| formula | space group | system | functional | remark | result | experiment |
|---|---|---|---|---|---|---|
| ordered In<sub>0.2</sub>Al<sub>0.8</sub>N | R-3m | - | r²SCAN | without LO-TO splitting | highest zone-center phonon frequency 817 cm⁻¹ | - |
| TaV2C | Cmcm | - | GGA-PBEsol | - | elastic Debye temperature 574.0 K | - |
| Li2SrI4 | C2/m | - | HSE | doubtful: it includes the strain energy of another functional's geometry | formation energy -1.65 eV per atom | - |
| ordered Sn<sub>0.25</sub>Si<sub>0.75</sub> | Pmmn | biaxially strained by -1.5% in the (010) plane | OFR2 | - | theoretical band gap 0.26 eV | - |
| SnCa<sub>3</sub>Sr<sub>3</sub>S<sub>8</sub> | R-3m | uniaxially strained by +3% along [11-20] | GGA-PBEsol | doubtful | mean electronic relative permittivity 5.072; long-wavelength refractive index (mean over directions) 2.252 | - |
| Cd<sub>2</sub>SiO<sub>4</sub> (cadmium orthosilicate) | I-42m | - | r²SCAN+D3(BJ)-ATM | - | formation energy -2.03 eV per atom | - |
| Ga<sub>4</sub>N<sub>2</sub>PSb | Cm | - | r²SCAN | without LO-TO splitting | highest zone-center phonon frequency 681 cm⁻¹ | - |
| Ga6ScAlO12 | R-3 | - | HSE | doubtful: it includes the strain energy of another functional's geometry | energy of mixing from Ga3ScO6 and Ga3AlO6 in the R-3 structure -8.891 meV/atom | - |
| Hf<sub>3</sub>N | P6<sub>3</sub>22 | - | PET-OMat-S (machine-learned potential) | - | volume 17.4 Å³ per atom | - |
| ordered BiSeI<sub>0.25</sub>Cl<sub>0.75</sub> | Cm | - | r²SCAN+D3(BJ) | - | mean electron effective mass 0.35 electron masses | - |
| Nb4Ni | C2/m | - | HSE | - | formation energy 0.08 eV per atom | - |
| ordered Na<sub>0.2</sub>K<sub>0.4</sub>Rb<sub>0.4</sub>F | C2/m | - | r²SCAN | - | mean electron effective mass 0.52 electron masses | - |
| hexagonal boron nitride | - | [0001]–[1-100] shear strain: +4.5% | G0W0+BSE | - | binding energy of the lowest direct exciton 0.694 eV; energy of the lowest bright exciton 6.094 eV; refractive index at 589 nm with excitons 2.060 | unstrained BN (3-coordinated, P63/mmc): refractive index = 1.952 (at 589 nm, mean over crystal directions); unstrained BN (hexagonal, P63/mmc): exciton binding energy = 130 meV |
| ordered In<sub>0.2</sub>Ga<sub>0.4</sub>Al<sub>0.4</sub>As | I-4m2 | uniaxially strained by -1.5% along [110] | HSE | - | volume 23.9 Å³ per atom | - |
| Ga4Te3Se | Pm | - | rVV10 | - | formation energy -0.38 eV per atom | - |
| BaSrPdZn | R3m | on the lattice of BaSrPdAl | HSE | - | density of states within about 0.2 eV of the Fermi level 0.511 states/eV per atom | - |
| NiAs-type magnesium selenide | - | biaxially strained by -0.75% in the (0001) plane | AM05 | - | energy relative to the unstrained cell 1.041 meV/atom; mean in-plane stress, positive in tension -1.089 GPa | - |
| Ca<sub>2</sub>CuO<sub>3</sub> (dicalcium cuprate) | Immm | - | PBEsol+DMFT | - | theoretical band gap 1.12 eV | band gap = 1.7 eV (electron spectroscopy) |
| ordered Ge<sub>0.7</sub>Si<sub>0.3</sub> | R3m | - | PET-OMAD-S (machine-learned potential) | without LO-TO splitting | highest zone-center phonon frequency 457 cm⁻¹ | - |
| ordered Ba<sub>0.5</sub>Ca<sub>0.5</sub>AgAs<sub>0.75</sub>P<sub>0.25</sub> | Cm | - | optB86b-vdW | doubtful: it includes the strain energy of another functional's geometry | energy of mixing from BaCaAg2As2 and BaCaAg2P2 in the P-3m1 structure 2.358 meV/atom | - |
| Ta2TiMoP4 | P3m1 | - | PET-MAD-S 1.6 (machine-learned potential) | - | shear modulus (Hill average) 116.4 GPa; Young's modulus (Hill average) 281.2 GPa; elastic constant C11 258.5 GPa; elastic constant C12 68.48 GPa; elastic constant C13 117.5 GPa; elastic constant C33 359.0 GPa | - |
| hexagonal close-packed argon | - | under an applied pressure of 2 GPa | PBE0-1/3 | - | theoretical smallest direct gap 12.16 eV | Ar (Fm-3m) at ambient pressure: band gap = 14.2 eV (exciton series limit in absorption and reflection) |
| NaCdP | P4/nmm | - | HSE | - | density 4.144 g/cm³; mean distance to the nearest neighbour 2.769 Å; lattice constant a 4.341 Å; lattice constant c 7.076 Å; mean distance from the Cd site to its 4 nearest neighbours 2.705 Å | - |
| Zr3GaC | Pm-3m | - | r²SCAN-L | - | volume 18.2 Å³ per atom | - |